Simulation summary

fluorite-type cobalt disilicide, -1% biaxial strain in the (001) plane by PBEsol => mean atomic volume 12.5 A^3/atom [experiment: unstrained CoSi2 (Fm-3m): volume 12.87 Å³/atom (diffraction)]
ordered MgS0.5Te0.5 (space group P3m1) by GW (G₀W₀@PBE) => calculated direct band gap 2.869 eV
ordered SnS0.5Te0.25Se0.25 (space group Pm), on the lattice of Ge4S2TeSe by rVV10 => DOS at EF 0.044 states/eV per atom
ordered Na0.5Li0.5TaO3 (space group R3) by SevenNet-l3i5 (machine-learned potential) (remark: without LO-TO splitting) => ω_max(Γ) 904 cm-1